Relaxed structures from a DFT study of interstitial Fe in WSe2 (P63/mmc)

They can include metastable forms and reference structures, such as a clean host or a free molecule. Learned potentials proposed many of the starting structures, and made any amorphous part.

A periodic cell (FeSe76W38, charge +1, atomic moments summing to 2.8 μB), relaxed in r2SCAN+rVV10:
115
Lattice="-11.5501 -8.5737 0 -13.2001 5.7158 0 -6.6001 0 -13.1509" pbc="T T T"
Fe -28.052 -0.951 -12.696
Se -16.572 -7.664 -11.458
Se -24.748 -4.778 -11.489
Se -21.455 -4.761 -11.492
Se -18.158 -4.76 -11.491
Se -14.851 -4.681 -11.457
Se -26.329 -1.948 -11.458
Se -23.089 -1.903 -11.488
Se -19.8 -1.904 -11.493
Se -16.509 -1.897 -11.49
Se -13.19 -1.897 -11.489
Se -9.896 -1.904 -11.492
Se -14.851 0.947 -11.492
Se -24.743 0.956 -11.492
Se -21.45 0.95 -11.493
Se -18.153 0.951 -11.494
Se -11.551 0.952 -11.495
Se -8.264 0.956 -11.49
Se -19.805 3.798 -11.49
Se -16.501 3.801 -11.492
W -18.175 -6.651 -9.815
W -14.85 -6.67 -9.809
W -26.405 -3.842 -9.814
W -23.104 -3.81 -9.827
W -19.801 -3.81 -9.828
W -16.528 -3.798 -9.814
W -13.173 -3.799 -9.814
W -21.446 -0.953 -9.826
W -14.85 -0.956 -9.828
W -8.248 -0.951 -9.828
W -24.727 -0.936 -9.814
W -18.153 -0.949 -9.827
W -11.546 -0.948 -9.826
W -23.099 1.905 -9.828
W -19.803 1.901 -9.827
W -16.501 1.903 -9.829
W -13.198 1.897 -9.827
W -9.907 1.906 -9.827
W -18.147 4.733 -9.815
Se -16.506 -7.625 -8.165
Se -21.453 -4.762 -8.166
Se -14.851 -4.758 -8.165
Se -26.396 -1.911 -8.165
Se -23.09 -1.908 -8.157
Se -19.799 -1.905 -8.163
Se -16.503 -1.896 -8.157
Se -13.195 -1.896 -8.157
Se -9.896 -1.904 -8.166
Se -14.851 0.948 -8.165
Se -21.449 0.952 -8.163
Se -18.151 0.952 -8.164
Se -11.55 0.952 -8.16
Se -8.262 0.952 -8.157
Se -19.807 3.802 -8.158
Se -13.195 3.799 -8.158
Se -18.162 -4.758 -8.147
Se -11.539 -4.757 -8.147
Se -16.5 3.796 -8.146
Se -18.146 -6.676 -4.972
Se -14.857 -6.669 -4.973
Se -11.578 -6.663 -5.008
Se -23.109 -3.839 -5.007
Se -19.791 -3.839 -5.007
Se -16.494 -3.815 -4.974
Se -13.206 -3.806 -4.974
Se -9.918 -3.789 -5.007
Se -21.449 -0.953 -5.008
Se -14.842 -0.953 -4.971
Se -18.121 -0.948 -5.007
Se -11.553 -0.947 -4.972
Se -8.249 -0.947 -4.974
Se -4.946 -0.947 -4.972
Se -19.78 1.926 -5.008
Se -16.492 1.907 -4.973
Se -13.203 1.897 -4.971
Se -9.901 1.896 -4.974
Se -14.855 4.759 -4.974
W -8.249 -4.717 -3.373
W -23.139 -1.929 -3.373
W -19.759 -1.929 -3.373
W -13.203 -7.62 -3.317
W -21.45 -4.76 -3.329
W -18.149 -4.768 -3.317
W -14.848 -4.766 -3.308
W -11.546 -4.766 -3.33
W -16.495 -1.905 -3.316
W -13.196 -1.905 -3.306
W -9.902 -1.903 -3.316
W -6.596 -1.904 -3.317
W -18.153 0.95 -3.329
W -14.85 0.949 -3.305
W -11.552 0.953 -3.306
W -8.248 0.954 -3.307
W -4.949 0.952 -3.305
W -16.501 3.81 -3.308
W -13.2 3.806 -3.317
Se -21.449 -0.953 -1.819
Se -11.541 -6.673 -1.67
Se -23.099 -3.801 -1.67
Se -19.799 -3.802 -1.67
Se -13.189 -3.817 -1.651
Se -9.891 -3.816 -1.67
Se -6.607 -3.816 -1.669
Se -18.157 -0.958 -1.67
Se -16.509 1.899 -1.65
Se -9.899 1.916 -1.65
Se -14.846 -6.67 -1.644
Se -16.5 -3.811 -1.649
Se -14.85 -0.957 -1.643
Se -11.545 -0.952 -1.643
Se -8.249 -0.954 -1.649
Se -4.952 -0.955 -1.644
Se -13.202 1.908 -1.643
Se -6.599 1.908 -1.643
Se -14.848 4.763 -1.649

A periodic cell (FeSe36W18, charge +2, atomic moments summing to 3.9 μB), relaxed in r2SCAN+rVV10:
55
Lattice="9.9001 0 0 4.95 8.5737 0 0 0 13.1509" pbc="T T T"
Se 4.95 0.959 1.644
Se 3.301 3.817 1.641
Se 6.603 3.819 1.639
Se 1.654 0.952 1.679
Se 8.249 0.965 1.667
Se 9.902 3.821 1.652
Se 4.96 6.673 1.674
Se 8.256 6.673 1.654
Se 11.549 6.673 1.651
W 3.313 1.917 3.309
W 6.581 1.916 3.308
W 9.895 1.919 3.329
W 4.946 4.745 3.309
W 8.244 4.763 3.312
W 11.553 4.762 3.311
W 6.611 7.613 3.335
W 9.898 7.627 3.312
W 13.187 7.619 3.324
Se 1.66 0.965 4.976
Se 4.952 0.965 4.977
Se 8.242 0.964 4.975
Se 3.306 3.814 4.978
Se 6.596 3.813 4.977
Se 9.902 3.823 4.979
Se 4.949 6.662 4.977
Se 8.263 6.668 4.984
Se 11.548 6.672 4.979
Se 3.301 1.902 8.166
Se 6.587 1.906 8.161
Se 9.901 1.911 8.167
Se 4.947 4.751 8.165
Se 8.253 4.761 8.167
Se 11.544 4.76 8.166
Se 6.608 7.61 8.169
Se 9.898 7.609 8.167
Se 13.189 7.609 8.168
W 4.951 0.947 9.832
W 1.662 0.955 9.821
W 8.239 0.961 9.809
W 3.297 3.811 9.833
W 6.605 3.811 9.832
W 9.904 3.829 9.835
W 4.954 6.655 9.815
W 8.269 6.658 9.836
W 11.536 6.656 9.835
Se 3.301 1.901 11.493
Se 6.594 1.901 11.49
Se 9.889 1.901 11.47
Se 4.947 4.753 11.493
Se 8.246 4.755 11.505
Se 11.549 4.757 11.503
Se 6.6 7.609 11.477
Se 9.899 7.615 11.501
Se 13.195 7.621 11.465
Fe -0.001 -0.001 13.147

A periodic cell (FeSe76W38, charge +2, atomic moments summing to 3.9 μB), relaxed in r2SCAN+rVV10:
115
Lattice="-11.5501 -8.5737 0 -13.2001 5.7158 0 -6.6001 0 -13.1509" pbc="T T T"
Se -16.489 -7.615 -11.475
Se -24.754 -4.755 -11.508
Se -18.147 -4.755 -11.504
Se -21.458 -4.748 -11.51
Se -14.839 -4.749 -11.509
Se -26.386 -1.899 -11.508
Se -23.099 -1.901 -11.511
Se -19.799 -1.908 -11.509
Se -16.496 -1.907 -11.509
Se -13.197 -1.896 -11.51
Se -9.902 -1.903 -11.508
Se -21.452 0.943 -11.511
Se -18.144 0.941 -11.509
Se -24.744 0.958 -11.509
Se -14.855 0.956 -11.508
Se -11.564 0.961 -11.511
Se -8.255 0.966 -11.483
Se -19.79 3.803 -11.48
Se -16.495 3.812 -11.503
W -14.824 -6.65 -9.84
W -18.148 -6.65 -9.823
W -26.401 -3.803 -9.841
W -23.102 -3.803 -9.846
W -19.801 -3.811 -9.843
W -16.495 -3.81 -9.842
W -13.193 -3.801 -9.846
W -21.45 -0.954 -9.846
W -18.147 -0.957 -9.845
W -8.259 -0.955 -9.831
W -24.743 -0.947 -9.845
W -14.849 -0.949 -9.846
W -11.547 -0.943 -9.846
W -23.093 1.909 -9.845
W -19.798 1.881 -9.842
W -16.504 1.908 -9.841
W -13.206 1.911 -9.846
W -9.922 1.923 -9.844
W -18.134 4.759 -9.82
Se -16.487 -7.61 -8.175
Se -21.456 -4.757 -8.178
Se -18.148 -4.751 -8.17
Se -14.839 -4.754 -8.176
Se -11.545 -4.757 -8.182
Se -26.391 -1.896 -8.175
Se -23.098 -1.901 -8.179
Se -19.799 -1.905 -8.181
Se -16.495 -1.904 -8.18
Se -13.196 -1.897 -8.182
Se -9.904 -1.903 -8.175
Se -21.448 0.949 -8.178
Se -18.15 0.946 -8.176
Se -14.851 0.954 -8.181
Se -11.556 0.962 -8.179
Se -8.261 0.962 -8.18
Se -19.8 3.8 -8.178
Se -16.49 3.808 -8.168
Se -13.2 3.816 -8.18
Se -18.15 -6.674 -4.971
Se -14.86 -6.666 -4.983
Se -11.55 -6.658 -4.973
Se -23.089 -3.82 -4.971
Se -19.794 -3.82 -4.972
Se -16.499 -3.812 -4.97
Se -13.2 -3.804 -4.975
Se -9.902 -3.806 -4.973
Se -21.447 -0.955 -4.976
Se -18.154 -0.961 -4.969
Se -14.855 -0.954 -4.971
Se -11.551 -0.953 -4.97
Se -8.252 -0.956 -4.972
Se -4.959 -0.961 -4.976
Se -19.806 1.899 -4.969
Se -16.512 1.896 -4.975
Se -13.202 1.893 -4.981
Se -9.894 1.899 -4.973
Se -14.864 4.752 -4.976
W -13.216 -7.617 -3.331
W -21.428 -4.781 -3.307
W -18.145 -4.769 -3.305
W -14.847 -4.765 -3.31
W -8.257 -4.767 -3.306
W -11.552 -4.738 -3.309
W -23.092 -1.903 -3.32
W -19.804 -1.915 -3.305
W -16.501 -1.909 -3.305
W -13.203 -1.901 -3.306
W -9.9 -1.904 -3.305
W -6.607 -1.911 -3.306
W -18.157 0.943 -3.305
W -8.248 0.945 -3.305
W -4.949 0.945 -3.31
W -14.855 0.952 -3.309
W -11.55 0.953 -3.308
W -16.526 3.792 -3.311
W -13.202 3.792 -3.328
Se -11.56 -6.661 -1.671
Se -23.095 -3.824 -1.668
Se -14.861 4.757 -1.676
Se -14.855 -6.67 -1.648
Se -19.786 -3.819 -1.64
Se -16.495 -3.814 -1.643
Se -13.206 -3.799 -1.642
Se -9.898 -3.801 -1.64
Se -6.606 -3.816 -1.642
Se -21.449 -0.955 -1.643
Se -18.154 -0.962 -1.641
Se -14.854 -0.951 -1.642
Se -11.551 -0.95 -1.642
Se -8.251 -0.957 -1.64
Se -4.964 -0.959 -1.643
Se -16.511 1.891 -1.642
Se -13.203 1.898 -1.647
Se -9.893 1.891 -1.641
Se -6.596 1.898 -1.643
Fe 0 0 0

A periodic cell (FeSe36W18, charge +1, atomic moments summing to 2.9 μB), relaxed in r2SCAN+rVV10:
55
Lattice="9.9001 0 0 4.95 8.5737 0 0 0 13.1509" pbc="T T T"
Se 1.673 0.978 1.589
Se 4.974 0.963 1.596
Se 8.27 0.964 1.595
Se 3.313 3.82 1.588
Se 6.623 3.812 1.587
Se 9.931 3.82 1.59
Se 4.962 6.688 1.588
Se 8.281 6.687 1.59
Se 11.572 6.686 1.597
W 4.958 4.765 3.233
W 8.277 4.765 3.236
W 6.618 7.644 3.234
W 3.32 1.915 3.26
W 6.617 1.9 3.258
W 9.916 1.914 3.26
W 11.569 4.774 3.26
W 9.927 7.635 3.26
W 13.206 7.636 3.26
Se 1.673 0.965 4.919
Se 4.972 0.966 4.925
Se 8.274 0.966 4.928
Se 3.327 3.827 4.919
Se 6.623 3.828 4.897
Se 9.921 3.825 4.92
Se 4.983 6.678 4.898
Se 8.261 6.677 4.902
Se 11.572 6.682 4.926
Fe 6.597 5.712 6.576
Se 3.325 1.875 8.224
Se 6.625 1.875 8.229
Se 9.923 1.875 8.221
Se 4.984 4.736 8.248
Se 8.264 4.739 8.248
Se 11.574 4.733 8.224
Se 9.922 7.588 8.231
Se 13.228 7.588 8.229
Se 6.628 7.586 8.253
W 1.679 0.942 9.892
W 4.977 0.926 9.889
W 8.281 0.926 9.889
W 3.318 3.779 9.89
W 6.631 3.77 9.914
W 9.938 3.78 9.889
W 4.97 6.65 9.914
W 8.29 6.647 9.916
W 11.579 6.64 9.889
Se 3.323 1.877 11.554
Se 6.625 1.863 11.559
Se 9.926 1.877 11.554
Se 4.967 4.727 11.558
Se 8.284 4.726 11.561
Se 11.574 4.728 11.552
Se 6.625 7.602 11.561
Se 9.934 7.594 11.56
Se 13.217 7.594 11.559

A periodic cell (FeSe36W18, charge +2, net moment 4 μB), relaxed in HSE06:
55
Lattice="9.9001 0 0 4.95 8.5737 0 0 0 13.1509" pbc="T T T"
Fe 3.301 1.914 0.446
Se 1.545 0.901 1.736
Se 5.053 0.906 1.733
Se 8.248 0.961 1.72
Se 6.611 3.818 1.704
Se 9.893 3.818 1.7
Se 3.305 3.913 1.743
Se 4.953 6.665 1.713
Se 8.252 6.662 1.698
Se 11.551 6.668 1.703
W 3.295 1.895 3.344
W 6.614 1.929 3.376
W 9.876 1.926 3.376
W 4.979 4.765 3.373
W 8.249 4.762 3.355
W 11.516 4.769 3.368
W 6.602 7.591 3.37
W 9.893 7.59 3.365
W 13.193 7.613 3.362
Se 1.655 0.955 5.002
Se 4.946 0.954 4.999
Se 8.249 0.951 5.023
Se 3.3 3.803 4.995
Se 6.615 3.822 5.031
Se 9.893 3.821 5.031
Se 4.949 6.669 5.022
Se 8.253 6.662 5.026
Se 11.551 6.669 5.023
Se 6.62 1.911 8.133
Se 9.878 1.908 8.134
Se 4.966 4.776 8.133
Se 11.532 4.776 8.131
Se 6.592 7.599 8.134
Se 9.904 7.598 8.132
Se 3.301 1.904 8.151
Se 8.251 4.763 8.167
Se 13.197 7.617 8.163
W 1.602 0.926 9.763
W 5.008 0.923 9.764
W 8.253 0.962 9.805
W 6.597 3.809 9.803
W 9.914 3.807 9.803
W 3.303 3.876 9.764
W 4.96 6.666 9.805
W 8.254 6.685 9.803
W 11.544 6.665 9.805
Se 3.301 1.903 11.264
Se 8.251 4.763 11.448
Se 6.6 1.899 11.453
Se 9.899 1.898 11.452
Se 4.947 4.762 11.453
Se 11.55 4.763 11.456
Se 6.594 7.62 11.452
Se 9.902 7.618 11.456
Se 13.196 7.616 11.454

A periodic cell (FeSe36W18, charge +1, net moment 3 μB), relaxed in HSE06:
55
Lattice="9.9001 0 0 4.95 8.5737 0 0 0 13.1509" pbc="T T T"
Fe 3.301 1.908 0.434
Se 1.578 0.913 1.743
Se 5.022 0.916 1.742
Se 8.25 0.96 1.712
Se 6.606 3.816 1.706
Se 9.899 3.815 1.704
Se 3.302 3.893 1.741
Se 4.954 6.667 1.712
Se 8.252 6.668 1.704
Se 11.548 6.669 1.708
W 3.294 1.9 3.365
W 6.613 1.919 3.372
W 9.877 1.917 3.372
W 4.968 4.766 3.372
W 8.249 4.762 3.356
W 11.527 4.769 3.371
W 6.599 7.594 3.372
W 9.895 7.596 3.371
W 13.194 7.617 3.36
Se 8.249 0.949 5.021
Se 1.649 0.953 5.007
Se 4.951 0.954 5.006
Se 3.301 3.81 5.006
Se 6.614 3.819 5.024
Se 9.893 3.817 5.024
Se 4.946 6.67 5.021
Se 8.252 6.661 5.023
Se 11.554 6.671 5.022
Se 3.3 1.904 8.139
Se 6.619 1.912 8.134
Se 9.879 1.909 8.134
Se 4.967 4.774 8.134
Se 11.531 4.774 8.133
Se 6.593 7.599 8.134
Se 9.902 7.598 8.132
Se 8.25 4.763 8.163
Se 13.198 7.618 8.162
W 1.616 0.933 9.76
W 4.994 0.931 9.76
W 8.253 0.962 9.804
W 6.599 3.81 9.802
W 9.912 3.808 9.801
W 3.303 3.861 9.761
W 4.96 6.667 9.804
W 8.254 6.681 9.8
W 11.545 6.666 9.802
Se 3.3 1.904 11.292
Se 6.592 1.898 11.449
Se 9.906 1.896 11.448
Se 4.942 4.758 11.449
Se 8.251 4.762 11.449
Se 6.597 7.627 11.449
Se 11.555 4.759 11.45
Se 9.9 7.625 11.45
Se 13.197 7.617 11.452

A periodic cell (FeSe36W18, net moment 2 μB), relaxed in HSE06 with forces of up to 0.23 eV/Å left:
55
Lattice="9.9001 0 0 4.95 8.5737 0 0 0 13.1509" pbc="T T T"
Fe 3.277 1.895 0.503
Se 1.526 0.883 1.66
Se 5.051 0.91 1.693
Se 8.254 0.961 1.694
Se 6.614 3.819 1.69
Se 9.891 3.817 1.677
Se 3.312 3.919 1.691
Se 4.954 6.67 1.694
Se 8.252 6.659 1.677
Se 11.546 6.667 1.704
W 3.315 1.917 3.294
W 8.255 4.766 3.343
W 13.2 7.622 3.341
W 6.616 1.922 3.354
W 9.866 1.935 3.354
W 4.972 4.765 3.352
W 11.521 4.75 3.351
W 6.609 7.575 3.352
W 9.877 7.599 3.352
Se 1.676 0.967 4.959
Se 4.934 0.964 4.977
Se 8.252 0.951 5.005
Se 3.303 3.795 4.976
Se 6.614 3.82 5.008
Se 9.89 3.818 5.012
Se 4.949 6.671 5.002
Se 8.251 6.659 5.011
Se 11.548 6.667 4.99
Se 3.3 1.904 8.164
Se 6.615 1.91 8.156
Se 9.885 1.906 8.158
Se 4.963 4.771 8.157
Se 8.251 4.763 8.18
Se 11.537 4.771 8.156
Se 6.596 7.607 8.157
Se 9.902 7.604 8.155
Se 13.199 7.619 8.178
W 1.625 0.939 9.793
W 4.986 0.935 9.79
W 8.253 0.959 9.824
W 6.601 3.811 9.822
W 9.91 3.809 9.821
W 3.303 3.85 9.791
W 4.958 6.669 9.823
W 8.254 6.679 9.821
W 11.547 6.668 9.823
Se 3.302 1.905 11.349
Se 6.593 1.9 11.473
Se 9.902 1.898 11.473
Se 4.944 4.76 11.472
Se 8.251 4.762 11.471
Se 11.553 4.76 11.472
Se 6.598 7.624 11.472
Se 9.9 7.623 11.473
Se 13.198 7.618 11.474

A periodic cell (FeSe36W18, charge -1, net moment 1 μB), relaxed in HSE06 with forces of up to 0.16 eV/Å left:
55
Lattice="9.9001 0 0 4.95 8.5737 0 0 0 13.1509" pbc="T T T"
Fe 3.261 1.885 0.509
Se 1.514 0.884 1.653
Se 5.051 0.918 1.661
Se 8.244 0.965 1.69
Se 6.615 3.819 1.664
Se 9.899 3.815 1.667
Se 3.315 3.903 1.668
Se 4.955 6.66 1.688
Se 8.252 6.664 1.665
Se 11.546 6.665 1.694
W 3.299 1.911 3.282
W 6.615 1.948 3.348
W 9.868 1.932 3.347
W 11.528 4.748 3.341
W 4.991 4.755 3.346
W 8.252 4.764 3.331
W 6.609 7.582 3.343
W 9.874 7.602 3.339
W 13.196 7.617 3.331
Se 1.673 0.965 4.958
Se 4.934 0.969 4.965
Se 8.245 0.95 4.996
Se 3.308 3.793 4.967
Se 6.623 3.825 5.01
Se 9.896 3.82 5.002
Se 4.952 6.67 4.991
Se 8.257 6.662 5.001
Se 11.545 6.666 4.978
Se 3.297 1.905 8.177
Se 6.611 1.911 8.159
Se 9.887 1.904 8.16
Se 4.963 4.767 8.161
Se 8.256 4.767 8.198
Se 11.536 4.771 8.164
Se 6.589 7.604 8.156
Se 9.904 7.606 8.163
Se 13.196 7.618 8.189
W 1.615 0.926 9.797
W 4.992 0.937 9.801
W 8.25 0.967 9.832
W 6.598 3.804 9.832
W 9.92 3.796 9.832
W 3.308 3.857 9.805
W 4.963 6.663 9.833
W 8.246 6.698 9.83
W 11.543 6.664 9.829
Se 3.31 1.914 11.378
Se 6.588 1.901 11.49
Se 9.91 1.892 11.492
Se 4.948 4.753 11.488
Se 8.254 4.766 11.474
Se 11.555 4.762 11.487
Se 6.595 7.633 11.493
Se 9.904 7.627 11.485
Se 13.195 7.617 11.48

A periodic cell (FeSe36W18, charge -2), relaxed in HSE06 with forces of up to 0.13 eV/Å left:
55
Lattice="9.9001 0 0 4.95 8.5737 0 0 0 13.1509" pbc="T T T"
Fe 3.276 1.899 0.5
Se 1.532 0.886 1.648
Se 5.045 0.915 1.664
Se 8.246 0.962 1.697
Se 6.61 3.818 1.667
Se 9.899 3.815 1.667
Se 3.318 3.914 1.662
Se 4.957 6.661 1.692
Se 8.253 6.665 1.671
Se 11.542 6.665 1.697
W 3.29 1.903 3.288
W 8.251 4.761 3.336
W 11.522 4.754 3.345
W 6.611 7.582 3.349
W 9.877 7.595 3.348
W 13.194 7.61 3.336
W 6.617 1.95 3.353
W 9.874 1.937 3.35
W 4.994 4.762 3.353
Se 8.249 0.949 4.998
Se 1.666 0.964 4.968
Se 4.934 0.97 4.967
Se 3.306 3.792 4.969
Se 6.62 3.823 5.019
Se 9.895 3.82 5.007
Se 4.951 6.671 5
Se 8.253 6.658 5.008
Se 11.546 6.665 4.988
Se 11.513 4.779 8.134
Se 9.901 7.577 8.131
Se 3.329 1.917 8.204
Se 6.611 1.915 8.16
Se 9.891 1.898 8.152
Se 4.966 4.766 8.161
Se 8.256 4.767 8.191
Se 6.591 7.614 8.151
Se 13.193 7.617 8.189
W 1.616 0.931 9.797
W 5.028 0.858 9.802
W 8.253 0.976 9.826
W 6.604 3.813 9.826
W 9.924 3.794 9.825
W 3.262 3.92 9.802
W 11.514 6.648 9.825
W 4.97 6.663 9.823
W 8.252 6.703 9.825
Se 3.33 1.919 11.355
Se 6.593 1.907 11.481
Se 9.912 1.888 11.486
Se 4.949 4.758 11.479
Se 8.255 4.767 11.468
Se 11.53 4.769 11.507
Se 6.592 7.639 11.485
Se 9.897 7.599 11.513
Se 13.195 7.618 11.469

A periodic cell (FeSe36W18, charge +4), relaxed in HSE06:
55
Lattice="9.9001 0 0 4.95 8.5737 0 0 0 13.1509" pbc="T T T"
Fe 3.257 1.917 0.511
Se 1.58 0.898 1.744
Se 4.988 0.942 1.725
Se 8.254 0.953 1.706
Se 6.611 3.821 1.695
Se 9.899 3.812 1.698
Se 3.318 3.877 1.744
Se 4.955 6.67 1.712
Se 8.249 6.657 1.696
Se 11.556 6.673 1.696
W 3.289 1.899 3.356
W 6.611 1.922 3.352
W 9.879 1.914 3.368
W 4.971 4.769 3.367
W 8.249 4.756 3.352
W 11.53 4.771 3.358
W 6.603 7.59 3.373
W 9.89 7.597 3.352
W 13.192 7.616 3.361
Se 1.645 0.952 5.003
Se 4.961 0.953 4.985
Se 8.247 0.956 5.007
Se 3.3 3.819 4.996
Se 6.613 3.813 5.012
Se 9.902 3.822 5.012
Se 4.949 6.672 5.016
Se 8.268 6.66 5.013
Se 11.548 6.674 5.006
Se 6.613 1.908 8.146
Se 4.953 4.772 8.145
Se 11.539 4.771 8.146
Se 9.898 7.605 8.147
Se 3.301 1.898 8.18
Se 9.887 1.905 8.151
Se 8.246 4.759 8.167
Se 6.596 7.612 8.151
Se 13.193 7.614 8.164
W 1.622 0.941 9.781
W 5.001 0.935 9.775
W 8.255 0.955 9.794
W 6.592 3.814 9.792
W 9.917 3.812 9.792
W 3.306 3.853 9.773
W 4.961 6.673 9.793
W 8.255 6.675 9.794
W 11.543 6.668 9.796
Se 3.32 1.905 11.352
Se 6.607 1.9 11.444
Se 9.896 1.902 11.445
Se 4.945 4.767 11.445
Se 8.248 4.758 11.438
Se 11.55 4.762 11.449
Se 6.594 7.617 11.445
Se 13.196 7.615 11.445
Se 9.903 7.613 11.451

A periodic cell (FeSe36W18, charge +4, net moment 4 μB), relaxed in HSE06 with forces of up to 0.11 eV/Å left:
55
Lattice="9.9001 0 0 4.95 8.5737 0 0 0 13.1509" pbc="T T T"
Fe 3.311 1.883 0.457
Se 9.893 3.78 1.747
Se 8.252 6.622 1.746
Se 1.558 0.866 1.78
Se 5.044 0.867 1.781
Se 8.25 0.922 1.767
Se 6.612 3.78 1.751
Se 3.302 3.869 1.789
Se 4.954 6.626 1.761
Se 11.55 6.629 1.752
W 3.293 1.859 3.4
W 6.611 1.893 3.425
W 9.877 1.89 3.423
W 4.976 4.726 3.423
W 8.248 4.725 3.406
W 11.515 4.731 3.419
W 6.604 7.554 3.42
W 9.889 7.552 3.417
W 13.192 7.577 3.414
Se 1.653 0.921 5.042
Se 4.948 0.92 5.039
Se 3.3 3.771 5.037
Se 8.25 0.92 5.06
Se 6.615 3.788 5.07
Se 9.893 3.786 5.07
Se 4.95 6.636 5.06
Se 8.253 6.628 5.067
Se 11.55 6.636 5.061
Se 3.299 1.903 8.127
Se 6.617 1.907 8.104
Se 9.879 1.904 8.105
Se 4.962 4.772 8.105
Se 8.249 4.761 8.135
Se 11.534 4.773 8.103
Se 6.591 7.6 8.104
Se 9.903 7.599 8.103
Se 13.195 7.616 8.13
W 1.608 0.929 9.721
W 5.004 0.928 9.722
W 3.305 3.872 9.722
W 8.254 0.96 9.759
W 6.598 3.81 9.755
W 9.915 3.809 9.755
W 4.958 6.67 9.758
W 8.255 6.685 9.754
W 11.546 6.667 9.758
Se 3.3 1.905 11.244
Se 6.601 1.901 11.409
Se 9.897 1.9 11.407
Se 4.947 4.767 11.409
Se 8.25 4.764 11.402
Se 11.548 4.766 11.412
Se 6.593 7.622 11.407
Se 9.903 7.619 11.411
Se 13.196 7.619 11.411

A periodic cell (FeSe36W18, charge +2, net moment 4 μB), relaxed in DD-RSH-CAM:
55
Lattice="9.9001 0 0 4.95 8.5737 0 0 0 13.1509" pbc="T T T"
Fe 3.302 1.915 0.418
Se 8.249 0.962 1.73
Se 6.611 3.819 1.715
Se 9.894 3.818 1.711
Se 4.954 6.665 1.724
Se 8.252 6.662 1.71
Se 11.549 6.667 1.714
Se 1.543 0.897 1.758
Se 5.057 0.9 1.755
Se 3.304 3.924 1.761
W 3.295 1.897 3.365
W 6.617 1.929 3.391
W 9.873 1.927 3.391
W 4.98 4.767 3.389
W 8.25 4.762 3.369
W 11.515 4.772 3.385
W 6.603 7.587 3.387
W 9.893 7.587 3.383
W 13.193 7.613 3.375
Se 8.249 0.95 5.04
Se 1.653 0.954 5.019
Se 4.948 0.953 5.017
Se 3.3 3.806 5.014
Se 6.617 3.823 5.048
Se 9.891 3.821 5.048
Se 4.948 6.669 5.04
Se 8.253 6.66 5.044
Se 11.552 6.67 5.041
Se 3.301 1.904 8.129
Se 6.625 1.913 8.116
Se 9.873 1.909 8.117
Se 4.97 4.779 8.116
Se 11.528 4.778 8.114
Se 6.59 7.595 8.117
Se 9.904 7.593 8.114
Se 8.251 4.764 8.155
Se 13.196 7.617 8.152
W 1.596 0.922 9.741
W 5.014 0.919 9.742
W 3.302 3.883 9.742
W 8.253 0.962 9.794
W 6.596 3.809 9.792
W 9.915 3.806 9.791
W 4.96 6.665 9.794
W 8.253 6.686 9.791
W 11.542 6.664 9.794
Se 3.301 1.904 11.219
Se 6.597 1.898 11.443
Se 9.901 1.896 11.442
Se 4.945 4.761 11.444
Se 8.251 4.762 11.439
Se 11.551 4.761 11.447
Se 6.594 7.623 11.443
Se 9.901 7.62 11.446
Se 13.196 7.616 11.445

A periodic cell (FeSe36W18, charge +1, net moment 3 μB), relaxed in DD-RSH-CAM with forces of up to 0.10 eV/Å left:
55
Lattice="9.9001 0 0 4.95 8.5737 0 0 0 13.1509" pbc="T T T"
Fe 3.302 1.91 0.408
Se 8.25 0.96 1.72
Se 6.606 3.816 1.715
Se 9.9 3.815 1.714
Se 4.954 6.667 1.72
Se 8.252 6.669 1.713
Se 11.548 6.668 1.716
Se 1.576 0.912 1.762
Se 5.024 0.915 1.76
Se 3.302 3.895 1.76
W 3.295 1.9 3.385
W 6.615 1.919 3.386
W 9.875 1.917 3.386
W 4.969 4.768 3.386
W 8.25 4.763 3.366
W 11.527 4.772 3.385
W 6.598 7.592 3.385
W 9.897 7.594 3.384
W 13.194 7.617 3.371
Se 8.249 0.948 5.037
Se 1.647 0.951 5.024
Se 4.953 0.953 5.023
Se 3.301 3.813 5.023
Se 6.616 3.82 5.038
Se 9.892 3.818 5.038
Se 4.945 6.67 5.036
Se 8.252 6.66 5.038
Se 11.555 6.672 5.037
Se 3.3 1.904 8.117
Se 6.623 1.914 8.119
Se 9.875 1.91 8.12
Se 4.971 4.777 8.119
Se 11.528 4.776 8.117
Se 6.593 7.596 8.119
Se 9.902 7.594 8.117
Se 8.25 4.763 8.152
Se 13.197 7.618 8.152
W 1.612 0.931 9.741
W 4.997 0.928 9.741
W 3.302 3.865 9.741
W 8.253 0.962 9.794
W 6.599 3.81 9.792
W 9.911 3.808 9.791
W 4.96 6.666 9.794
W 8.253 6.682 9.79
W 11.543 6.665 9.793
Se 3.3 1.904 11.258
Se 6.59 1.897 11.441
Se 9.908 1.895 11.44
Se 4.94 4.756 11.441
Se 8.25 4.762 11.442
Se 11.556 4.757 11.442
Se 6.597 7.63 11.44
Se 9.9 7.627 11.442
Se 13.196 7.616 11.445
